DFT results

| Formula | Symmetry | Functional | Volume per atom [Å³ per atom] | measured |
|---|---|---|---|---|
| LiGaTeS | Cc | r2SCAN | 24.6 | - |
| Sc₃Zr₃RhTe₂ | P6̄2m | r2SCAN | 22.0 | - |
| Ca2PdZn4Ge3 | P-4m2 | r2SCAN | 18.6 | - |
| Cr₄Rh₇Pt | P1̄ | r2SCAN | 13.7 | - |
| TiVWMo | F4̄3m | r2SCAN | 15.4 | - |
| Sr6Sb2N | P21/c | r²SCAN+rVV10 | 32.3 | - |
| CH7N3O4S | P21/c | r²SCAN+rVV10 | 8.7 | volume 9.35 Å³/atom (diffraction) |
| TlMnPuCl₆ | P3̄1c | r²SCAN+U+rVV10 | 30.2 | - |
| CuMn₃Cr₂(PO₄)₆ | P1 | r²SCAN+U | 11.5 | - |
| LuSb₂O₄I | P4/mmm | r2SCAN | 17.1 | - |
| Mg₂RhGa | P6₃/mmc | r2SCAN | 17.5 | - |
| Pt₄InP | P4/mmm | r2SCAN | 17.4 | - |
| C8H11N3O6S | P-1 | r²SCAN+rVV10 | 9.5 | - |
| Cr₆GaSi | Pm3̄ | r2SCAN | 12.4 | - |
| CrReAl | I4mm | r2SCAN | 13.3 | - |
| HfNbCuSi2 | C2/m | r2SCAN | 15.1 | - |